First-principles data

1. GeHfO4 (space group F-43m): SevenNet-l3i5 (machine-learned potential) average volume per atom 25.6 A^3/atom [experiment: GeHfO4 (I41/a): volume = 10.34 Å³/atom (diffraction)]
2. Cs3CuCrO4 (space group Amm2): PBE+U ΔEf -1.50 eV/atom